DFT results

| Formula | Symmetry | System | Functional | Remark | Result | observed |
|---|---|---|---|---|---|---|
| rhombohedral Nb$_5$Al$_2$C$_3$ | R$\bar{3}$m | - | optB88-vdW | - | formation energy from the elements -0.59 eV/atom | - |
| Ba2TmCu3O7 | Pmmm | wavelength: 555, thickness: 200 | PBEsol, for the best-conducting or the mean polarisation | above a zero of ε1 at 2.19 eV that is too damped to count | energy of the lowest-lying plasmon mode for the most conducting or the mean polarization 18.45 eV | - |
| Sr4MnAs4 | P42/nmc | - | r2SCAN meta-GGA | - | density ρ 4.43 g/cm^3; energy relative to competing phases 79 meV per atom; cohesive energy of the solid 3.59 eV/atom; density of states at the Fermi level 0.25 per eV per atom | - |
| orthorhombic Ti$_3$GeO$_8$ | C222 | - | r2SCAN meta-GGA | - | density ρ 4.26 g/cm^3; energy relative to competing phases 30 meV per atom; cohesive energy of the solid 6.31 eV/atom | - |
| monoclinic Ba$_6$NiAg$_2$ | P2$_1$/c | - | r2SCAN+rVV10 | the magnetic order is undecided | maximum local magnetic moment 0.03 μ_B; saturation magnetization 0.02 T; unsigned degree of spin polarisation at E$_F$ 8 % | - |
| tetragonal CuCrTeO$_6$ | P4$_2$nm | - | r2SCAN+U | - | formation energy from the elements -1.35 eV/atom | - |
| Sc3IrZn2 | Cmmm | - | r2SCAN, from the optical spectrum | - | free-carrier plasma energy 3.99 eV | - |
| hexagonal MoRu$_3$ | P6$_3$/mmc | - | r2SCAN meta-GGA | - | relative spread of the superconducting gap over the Fermi surface (r2SCAN, with any SOC correction) 44 %; intrinsic London penetration depth 43 nm; coherence length ξ of the defect-free superconductor from r2SCAN, with any correction for spin-orbit interaction 42 nm; λ⟨ω²⟩ (r2SCAN, with any SOC correction) 349 meV²; ω$_{log}$ (r2SCAN, with any SOC correction) 20.3 meV | - |
| tetragonal CdZn$_4$Se$_5$ | I$\bar{4}$m2 | - | HSE06 hybrid DFT | - | calculated energy gap 2.06 eV | Cd0.2Zn0.8Se (alloy, zincblende, F-43m): band gap = 2.37 eV (film, 300 K, spectroscopic ellipsometry) |
| Zr5Os | C2/m | (201) surface | r2SCAN meta-GGA | - | surface formation energy 1.73 J/m^2 | - |
| tetragonal La$_4$GeTe$_3$ | I4/mmm | - | Ziman's formula (on r2SCAN's electron-phonon coupling, with PBEsol's spin-orbit correction) | - | r2SCAN phonon-limited temperature coefficient of resistivity α at room temperature with any correction for spin-orbit coupling 0.347 % per K | - |
| orthorhombic TaNb$_{12}$Al$_3$ | Pmmm | (112) surface | r2SCAN meta-GGA | - | vacuum work function 3.84 eV | - |